Computed values

DFT-r2SCAN run on B2 VRu, -2% isotropic strain within the (001) plane finished: atomic volume = 13.2 Å3/atom [experiment: unstrained VRu (Pm-3m): volume 13.37 Å³/atom (diffraction)]